* monteponite (cadmium monoxide), at a pressure of 6 GPa: PET-OMAD-S (machine-learned potential) V/N 12.5 A^3/atom [experimental value: CdO (Fm-3m) at ambient pressure: volume 12.94 Å³/atom (diffraction)]
* WVGeSi3 in P4mm: PET-OMat-S (machine-learned potential) V/N 13.7 A^3/atom